First-principles data

With HISS, we obtain for the (001) surface of Sc6MnGa5 [Immm] (20.8 Å film) a theoretical electronic band gap of 0.00 eV.

Calculations on S3 Sn1 Zr1 [Pnma] with HSE06 yield a theoretical electronic band gap of 1.72 eV. In experiments on it, the band gap is 1.21 eV (powder, optical measurement).

With r2SCAN, we obtain for the (110) surface of Al5 Mn1 Pd4 [P4/mmm] (6.4 Å film) a theoretical electronic band gap of 0.00 eV.

With HSE06+D3, we obtain for an atomically thin sheet of Ga3 In1 Se3 Te1 [Cm] (2 layers) a theoretical electronic band gap of 1.71 eV.

Calculations on the (100) surface of K1 Se2 Tl1 [I4/mcm] (12.0 Å film) with HSE06 yield a theoretical electronic band gap of 2.22 eV.

With HSE06, we obtain for Bi1 Ga1 Pt2 Zr2 [I4̄2d] a theoretical electronic band gap of 1.28 eV.

Calculations on Br1 Ca2 Cl1 Fe2 O4 [Cm] with PBEsol yield a theoretical electronic band gap of 0.00 eV.

Calculations on the (001) surface of Br6 K2 V1 [C2/m] (5.9 Å film) with HSE06 yield a theoretical electronic band gap of 1.93 eV.

With r2SCAN, we obtain for the (010) surface of Al1 Co2 Cu1 Pt4 [Cm] (6.8 Å film) a theoretical electronic band gap of 0.00 eV.

Calculations on the (110) surface of double perovskite Ba₂CaTeO₆ (11.8 Å film) with HISS+SOC yield a theoretical electronic band gap of 4.52 eV.

Calculations on the (010) surface of Nb1 Pd1 Si1 [Pnma] (7.5 Å film) with HSE12s yield a theoretical electronic band gap of 0.00 eV.

With LDA, we obtain for the (010) surface of Ba1 Nb2 O6 [C2/m] (7.8 Å film) a theoretical electronic band gap of 3.56 eV. Experimentally, bulk Ba1 Nb2 O6 (C2221) has a band gap of 3.84 eV (powder, diffuse reflectance).

With HSE12, we obtain for the (010) surface of Zr3Ru2Si4 [C2/m] (4.0 Å film) a theoretical electronic band gap of 0.00 eV.

Calculations on the (112̄0) surface of Co1 Ni1 Pt1 Si3 [R3m] (3.7 Å film) with HSE06 yield a theoretical electronic band gap of 0.00 eV.

With r2SCAN, we obtain for the (010) surface of Al1 Ga3 N4 [Cm] (4.7 Å film) a theoretical electronic band gap of 1.80 eV. Measurements on Al1 Ga3 N4 (alloy, P63mc) find a band gap of 3.95 eV (film, 106 nm, 300 K, spectroscopic ellipsometry).

With r2SCAN, we obtain for the (101̄0) surface of Bi2 In6 Ni1 [P6̄2m] (6.9 Å film) a theoretical electronic band gap of 0.00 eV.

Calculations on the (100) surface of Ag1 Al2 Zr2 [P4/mbm] (16.6 Å film) with r2SCAN yield a theoretical electronic band gap of 0.00 eV.

With HSE06+D3(BJ), we obtain for an atomically thin sheet of Se10 Sn2 Ta1 Ti2 [C2/m] (2 layers) a theoretical electronic band gap of 0.00 eV.

With HSE06, we obtain for the (100) surface of C4 Ta2 Ti1 W1 [I4̄m2] (4.4 Å film) a theoretical electronic band gap of 0.00 eV.

With r2SCAN, we obtain for the (110) surface of Rh1 Ti2 [I4/mmm] (10.7 Å film) a theoretical electronic band gap of 0.00 eV. In the lab, bulk Rh1 Ti2 (phase not stated) shows a band gap of 0 eV (a metal, no gap).

With HISS+SOC, we obtain for Al1 Hf2 Ni2 Sb1 [I4̄2d] a theoretical electronic band gap of 0.53 eV.

Calculations on an atomically thin sheet of Ge1 Te1 [P2₁2₁2₁] (2 layers) with HSE06 yield a theoretical electronic band gap of 1.24 eV. When bulk Ge1 Te1 (distorted rock salt, R3m) is measured, the band gap is 0.6 eV.

Calculations on an atomically thin sheet of 4H-PbI₂ (4 layers) with HSE06@PBE yield a theoretical electronic band gap of 2.95 eV. Experiment gives PbI2 (P63mc) an optical gap of 2.58 eV (nanostructure, 3 layers, 3 nm, 4 K, exciton photoluminescence peak wavelength).

With HSE06, we obtain for Cd1 Cl6 Rb1 Sb1 [P312] a theoretical electronic band gap of 4.37 eV.

With HISS, we obtain for the (001) surface of Co8Ga [I4/mmm] (3.5 Å film) a theoretical electronic band gap of 0.00 eV.

With HSE06, we obtain for Cd7 Hg2 S4 Se6 Zn1 [Cm] a theoretical electronic band gap of 1.20 eV.

Calculations on a thin film exposing the (001) face of Au2 Ni1 Zn2 (about 11 Å thick (on the ordered crystal's own axes), with Mg for the outermost Zn) with PBEsol yield a theoretical electronic band gap of 0.00 eV.

Calculations on the (001) surface of Au1 Ba1 Ga1 [P2₁3] (6.9 Å film) with HISS (remark: doubtful: the gap is so narrow that the bands may be crossed or inverted) yield a theoretical electronic band gap of 0.12 eV.

With PBEsol, we obtain for a (10-10) film of Ti6SnSb2 (about 12 Å thick (on the ordered crystal's own axes)) a theoretical electronic band gap of 0.00 eV.

With r2SCAN, we obtain for the (11-20) surface of VMo3Ga2C2 [P3m1] (4.5 Å film) a theoretical electronic band gap of 0.00 eV.

With HISS, we obtain for a (010) film of Sc2PtPdGa4 (about 8 Å thick (on the ordered crystal's own axes), with In for the outermost Ga) a theoretical electronic band gap of 0.00 eV.

With SCAN+rVV10, we obtain for a (100) film of Ca3Mg2Al7 (about 14 Å thick (on the ordered crystal's own axes), with Sn for the outermost Al) a theoretical electronic band gap of 0.00 eV.